formula & space group & method & remark & average volume per atom [Å³ per atom] & expt. \\
\hline
strontium magnesium tin selenide (SrMgSnSe4) & Fdd2, No. 43 & PBE0 & - & 29 & volume = 28.47 Å³/atom (293 K, diffraction) \\
chalcopyrite AgAlSe2 & - & revPBE+D3 & - & 24 & volume = 23.83 Å³/atom (diffraction) \\
chalcopyrite CuAlS2 & I-42d & r2SCANh & - & 18 & volume = 18.57 Å³/atom (diffraction) \\
MoF5 & C2/m & RPBE & it relaxed far from the starting structure & 22 & volume = 14.65 Å³/atom (diffraction) \\